| compound | symmetry | case | method | result | expt. |
|---|---|---|---|---|---|
| hafnium zirconium nitride Hf₂ZrN | P6₃/mmc | - | r²SCAN | formation enthalpy -1.0 eV/atom | - |
| SbBO₄ | I-4 | - | HSE | formation enthalpy -1.6 eV/atom | - |
| MgEu₃Si₂O₈ | C2/c | - | a learned potential, at 300 K with vibrations, on a structure that the potential relaxed and DFT didn't | mean atomic volume at T = 300 K from a machine-learned force field with lattice vibrations 12.77 Å3/atom | - |
| Ta₉O₂₅P | I-4 | - | r²SCAN | volume per atom 13 Å3/atom | - |
| intermetallic SrCaPt | Pnma | wavelength: 633, thickness: 10 | GGA-PBEsol | ⟨σ_abs⟩/V over the 400–700 nm band for a small sphere in H₂O 30.8 μm² per μm³; ⟨σ_abs⟩/V over the 700–1350 nm band for a small sphere in H₂O 5.2 μm² per μm³; mean interband contribution to Im ε between 800 and 2500 nm 32.9 | - |
| RbSbO3 | I41md | - | r²SCAN | magnetic moment per atom 0.0 μ_B/atom | - |
| intermetallic Sr₂Pt₂Be | Immm | - | phonons alone in PBEsol, at 300 K | electron MFP at 300 K 10.2 nm | - |
| lanthanum zinc tin oxide La₂ZnSnO₆ | P2₁/c | - | r²SCAN, without spin-orbit coupling, averaged at 300 K | ⟨m_h*⟩ 1.40 m_0 | - |
| copper zinc tin sulfide Cu₂ZnSnS₄ | I-4 | - | r²SCAN+rVV10 | volume per atom 20 Å3/atom | volume 20.02 Å³/atom (293 K, diffraction) |
| Sb₄O₅ | Imm2 | gap: HSE06, wavelength: 589, thickness: 500 | an independent-particle absorption spectrum with spin-orbit coupling (r²SCAN, with HSE06's shift) | computed energy of the absorption threshold above the fundamental gap, including spin–orbit interaction 0.09 eV; refractive index at 589 nm including spin-orbit coupling 2.30; optical birefringence at λ = 589 nm with spin-orbit interaction 0.008 | - |
| barium tantalum nitride Ba₂TaN₃ | C2/c | - | r²SCAN+rVV10 | magnetic moment per atom 0.0 μ_B/atom | - |
| Ca4Pd3H9 | Immm | - | r²SCAN+rVV10 | ρ_calc 4.40 g/cc; ΔE vs. competing phases 14 meV per atom; cohesive energy per atom 3.32 eV/atom; DOS at E_F 0.17 per eV per atom | - |
| Ca2PtAuAs2 | P-6m2 | wavelength: 633, thickness: 10 | r²SCAN+rVV10, for the best-conducting or the mean polarisation | lowest plasmon resonance energy (max-conductivity or avg. polarization) 13.47 eV | - |
| barium nickel germanide BaNi₂Ge | Cmcm | - | r²SCAN | ρ_calc 6.51 g/cc; ΔE vs. competing phases 63 meV per atom; cohesive energy per atom 4.15 eV/atom; DOS at E_F 0.47 per eV per atom | - |
| intermetallic ScCuCd | P-62m | - | linear response in r²SCAN | EPC constant λ calculated with r2SCAN 0.47 | - |
| spinel MgRh2O4 | Fd-3m | - | r²SCAN | volume per atom 11 Å3/atom | volume 11.08 Å³/atom (diffraction) |
| PbGe₂Se₂ | P-3m1 | - | r²SCAN+rVV10 | magnetic moment per atom 0.0 μ_B/atom | - |
| zinc beryllium sulfide ZnBeS₂ | I-42d | temperature: 300, bands: hse06, carriers: holes, doping: 19 | phonons at Γ and the response to a field (r²SCAN) | zero-frequency dielectric constant ε(0) given to AMSET 8.0; effective polar phonon energy 49 meV | - |
| Bi4I3Br | Cm | - | r²SCAN+rVV10, averaged at 300 K | ⟨m_h*⟩ 0.81 m_0 | - |
| TaO2(ClO2) | Cc | - | r²SCAN+rVV10 | formation enthalpy -1.6 eV/atom | - |
| Lu₂Ge₂O₇ | Fd-3m | temperature: 300 | Boltzmann equation in PET-MAD, on a structure that the potential relaxed and DFT didn't | direction-averaged lattice thermal conductivity at 300 K from the phonon BTE with a machine-learning interatomic potential 6.04 W/m·K; maximum directional lattice thermal conductivity κ_lat at T = 300 K (BTE with MLIP force constants) 6.04 W/m·K; lattice thermal conductivity along the least conductive direction at 300 K (BTE, machine-learned potential) 6.04 W/m·K; max-to-min anisotropy ratio of the phonon thermal conductivity at 300 K from BTE calculations with a machine-learned force field 1.00; κ_L,avg (300 K, isotopically pure, BTE, MLIP) 6.07 W/m·K; mean ratio of phonon linewidth to phonon frequency at 300 K from the Boltzmann equation with MLIP force constants 1.9 % | - |
| La₂BaGeF₄ | R-3m | - | r²SCAN+rVV10 | formation enthalpy -3.3 eV/atom | - |
| NbSeCl | C2/m | - | HSE | computed E_gap 0.1 eV | - |
| HgSb₂S₄ | C2/m | - | r²SCAN+D4, averaged at 300 K | ⟨m_h*⟩ 0.61 m_0 | - |
| magnesium telluride MgTe | P6₃/mmc | - | HSE | computed smallest valence-to-conduction band separation at the same k-point 1.33 eV | MgTe (F-43m): band gap 3.6 eV |
| gallium sulfide Ga₆S₇ | P3m1 | - | HSE | computed E_gap 2.5 eV | - |
| Nb₂Na₂O₅F₂ | I4₁md | - | r²SCAN | computed E_gap 3.8 eV | - |
| monoclinic Eu₂SiO₄ | - | - | r²SCAN | ρ_calc 6.79 g/cc; ΔE vs. competing phases -53 meV per atom; cohesive energy per atom 6.14 eV/atom | density 6.67 g/cm³ (monoclinic, single crystal, 293 K) |
| potassium yttrium zinc telluride KY₃Zn₄Te₂ | R-3m | - | r²SCAN | magnetic moment per atom 0.0 μ_B/atom | - |
| aluminum uranium oxide Al₂UO₆ | C2/m | - | r²SCAN | high-frequency dielectric constant ε_∞ (r2SCAN) 5.24 | - |
| strontium bismuth iodide SrBiI | I4/mmm | - | r²SCAN, for the best-conducting or the mean polarisation | lowest plasmon resonance energy (max-conductivity or avg. polarization) 2.49 eV | - |
| calcium indium phosphide CaIn₂P₂ | P6₃/mmc | - | r²SCAN | minimum eigenvalue of the hole effective-mass tensor 0.09 m_0; maximum eigenvalue of the hole effective-mass tensor 0.78 m_0; DOS effective mass m_d* for holes 0.38 m_0; energy separation between the highest and second-highest valence bands at the VBM k-point 0.99 eV; minimum energy spacing between the highest and second-highest valence bands near the band edge 0.89 eV; splitting between the spin-up and spin-down valence band maxima 0.00 eV | - |